crystal & space group & case & functional & remark & result & expt. \\
\hline
Sn3CdO4 & - & sheet, on the lattice of Sn3ZnO4 & HSE06@PBE & - & calculated bandgap energy 2.22 eV & - \\
orthorhombic Au₃PdCu₄Sn₄ & Amm2, no. 38 & - & rSCAN & - & electronic DOS in a window of about ±0.4 eV centered on the Fermi energy 0.291 states/eV per atom & - \\
monoclinic SnGeO₂ & P2₁/m, no. 11 & - & rev-vdW-DF2 & doubtful & CBM effective mass 0.53 m0 & - \\
SnS & - & two-dimensional crystal & PBEsol & - & average in-plane Young's modulus of the sheet 49.92 N/m & - \\
tetragonal Hf₄NbN₅ & I4/mmm, no. 139 & - & vdW-DF & - & electronic DOS in a window of about ±0.2 eV centered on the Fermi energy 0.311 states/eV per atom & - \\
B2 CoAl & Pm-3m & - & PBE+SOC & - & electronic DOS in a window of about ±0.2 eV centered on the Fermi energy 0.447 states/eV per atom; average vF 3.074 10⁵ m/s & - \\
rhombohedral AgLiTaNbO₆ & R3, no. 146 & - & mBJ & doubtful & hole eff. mass (directional harmonic avg.) 2.356 m0 & - \\
CdZnF₄ & - & two-dimensional crystal, uniaxial strain of +3.6% parallel to the shortest primitive vector, no Poisson relaxation & PW91 & - & CBM effective mass 0.55 m0 & - \\
W2S3Te & Pmc21 & -3.6% uniaxial strain along [100], other dimensions held & PBE+D3(BJ) & - & calculated smallest valence-to-conduction band gap at the same k-point 1.094 eV & - \\
orthorhombic CoNi₂Si₆ & Immm, no. 71 & -2.4% (001) biaxial strain, out-of-plane dimension fixed & GFN1-xTB (tight binding) & - & energy relative to the unstrained structure 13.78 meV per atom; mean in-plane normal stress in the tension-positive convention -7.146 GPa & - \\
fluorite TiO₂ & Fm3̄m, no. 225 & - & r2SCAN & - & E_f -3.05 eV per atom & TiO2 (P42/mnm): formation enthalpy = -943.9 kJ/mol (298 K, CODATA review of thermochemical data) \\
cubic perovskite CsCdF3 & Pm-3m & +3% biaxial strain in the (111) plane & PBE & without LO-TO splitting & highest phonon wavenumber at q = 0 (without LO–TO splitting) 307 cm⁻¹ & - \\